Computed values

rhombohedral IrCo3Cu4Te8 (R-3m) by r2SCAN meta-GGA → volume 24.4 Å³/atom
CdI2-type SnSe2 by r2SCAN+rVV10 → volume 26.3 Å³/atom [experiment: volume = 25.64 Å³/atom (diffraction)]
tetragonal MoSrCO2 (P4/mmm) by DFT (PBEsol) → volume 12.8 Å³/atom
orthorhombic IrLaMgGe2 (F222), F222 order by MACE-MPA-0 (machine-learned potential) → volume 20.0 Å³/atom
monoclinic Bi2Pt (C2/m) by rev-vdW-DF2 → volume 26.7 Å³/atom [experiment: Bi2Pt (Pa-3): volume = 25.08 Å³/atom (diffraction)]
CoRh6Pt (P4/mmm) by r2SCAN meta-GGA → volume 13.7 Å³/atom
hexagonal Ga2TeSe (P63mc) by r2SCAN+D3(BJ) → volume 27.4 Å³/atom
LiTaS3 (Pnma), +2% biaxial strain in the (010) plane by DFT (PBEsol) → volume 18.4 Å³/atom
rhombohedral COSe (R3m), at 2 GPa by HSE06+D3 → volume 20.3 Å³/atom
monoclinic Sn2ZnCdK4 (C2/m), C2/m order with 100% unlike pairs by DFT (PBEsol) → volume 35.5 Å³/atom
VRu7 (P-6m2) by SevenNet-l3i5 (machine-learned potential) → volume 13.9 Å³/atom
rhombohedral Ni2PtSi4 (R-3m) by SCAN+rVV10 → volume 13.3 Å³/atom
wurtzite ZnSe by Stillinger-Weber (force field) → volume 22.8 Å³/atom [experiment: volume = 22.39 Å³/atom (diffraction)]
monoclinic C (C2/m), +1% uniaxial strain along [100] by r2SCAN meta-GGA → volume 6.1 Å³/atom [experiment: unstrained C (Fd-3m): volume = 5.67 Å³/atom (283 K, diffraction)]
tetragonal Ru2ScSb2 (I4/mmm) by r2SCAN meta-GGA → volume 20.4 Å³/atom
monoclinic Cd2PbK2Te4 (C2/m), +1% uniaxial strain along [100] by r2SCAN meta-GGA → volume 36.2 Å³/atom